DFT results

We ran PBE on ordered TlBiTe1.5Se0.5 (Cm) and found that its hole mass (harmonic mean over directions) is 0.174 m_e and its energy of mixing from TlBiSe2 and TlBiTe2 in the R-3m structure is 5.263 meV/atom.
We ran PET-OMAD-S (machine-learned potential) on SrMoS4 (I4_1/a) and found that its volume is 24.8 Å³ per atom.
We ran r²SCAN on Nb2AlC MAX phase (P6_3/mmc) and found that its volume is 14.6 Å³ per atom.
When ScN (Fm-3m) is measured, a = 4.505 Å (NaCl type) and the density is 4.21 g/cm³ (cubic, theoretical density). When rock-salt scandium(III) nitride is calculated with PBEsol, the lattice constant a is 4.465 Å, the density is 4.401 g/cm³, the mean distance to the nearest neighbour is 2.232 Å and the mean distance from Sc to its 6 nearest neighbours is 2.232 Å.
When CrB-type calcium monosilicide is calculated with r²SCAN, the density of states within about 0.2 eV of the Fermi level is 0.369 states/eV per atom, the Drude plasma energy (mean over directions) is 2.697 eV and the resistivity times mean free path, ρλ (mean over directions) is 31.88 10⁻¹⁶ Ω m².
In experiments on La2O2Se (P-3m1), the volume is 20.44 Å³/atom (diffraction). When lanthanum oxyselenide (P-3m1) is calculated with PBE, the volume is 21.0 Å³ per atom.
When ordered Al0.5Ga0.5N (R-3m) (cell parameters taken from ScGaN2) is calculated with PBEsol, the hole mass (harmonic mean over directions) is 0.766 m_e.
When NaLiS (F-43m) is calculated with LDA, the energy of mixing from Li2S and Na2S in the Fm-3m structure is 64.03 meV/atom.
When Zn (distorted hcp, P63/mmc) at ambient pressure is measured, the density is 7.13 g/cm³. When Zn (hcp, P63/mmc) at ambient pressure is measured, a = 2.665, c = 4.947 Å (298 K). When hcp zinc metal (P = 4 GPa) is calculated with PBEsol, the lattice constant a is 2.565 Å, the lattice constant c is 4.818 Å, the density is 7.912 g/cm³, the mean distance to the nearest neighbour is 2.565 Å, the shortest distance from Zn to its first shell of neighbours is 2.565 Å and the longest distance from Zn to its first shell of neighbours is 2.828 Å.
When WTa2 (P-3m1) is calculated with BLYP, the density of states within about 0.2 eV of the Fermi level is 1.035 states/eV per atom and the mean Fermi velocity is 4.428 10⁵ m/s.
We ran PET-MAD-S 1.6 (machine-learned potential) on Cd2PbS3 (I-4m2) and found that its energy of formation is -0.68 eV per atom.
When unstrained Ta (Im-3m) is measured, the plasma energy is 6.2 eV and the plasma energy is 7.2 eV (295 K, Drude fit). We ran PBEsol on bcc elemental tantalum (under biaxial strain of -1% in the (001) plane) and found that its density of states within about 0.2 eV of the Fermi level is 1.296 states/eV per atom, its mean Fermi velocity is 6.156 10⁵ m/s, its Drude plasma energy (mean over directions) is 9.154 eV, its Drude plasma energy (in the basal plane) is 9.238 eV, its Drude plasma energy (along c) is 8.984 eV and its resistivity times mean free path, ρλ (mean over directions) is 4.110 10⁻¹⁶ Ω m².
When ordered Mg0.5Zn0.5O (R-3m) (-0.8% [1-100] uniaxial strain) is calculated with LDA, the volume is 9.2 Å³ per atom.
In the lab, LiH (Fm-3m) shows a longitudinal speed of sound of 10.05 km/s (polycrystal, 298 K, 7Li isotope, ultrasound), a transverse speed of sound of 6.7 km/s (polycrystal, 298 K, 7Li isotope, shock waves) and a Debye temperature of 953 K (0 to 300 K, calorimetric, 7LiH, average over temperature range). We ran PET-OMAD-S (machine-learned potential) on B1 lithium hydride and found that its longitudinal speed of sound in a polycrystal is 10.17 km/s, its transverse speed of sound in a polycrystal is 6.666 km/s and its elastic Debye temperature is 1096 K.
We ran PW91 on ScInAlN3 (P3m1) (remark: doubtful: it includes the strain energy of another functional's geometry) and found that its energy of formation is -0.87 eV per atom.
When boron monophosphide (P6_3/mmc) is calculated with PBEsol, the density of states within about 0.2 eV of the Fermi level is 0.262 states/eV per atom, the mean Fermi velocity is 10.46 10⁵ m/s and the energy relative to the wurtzite structure is 1105 meV/atom.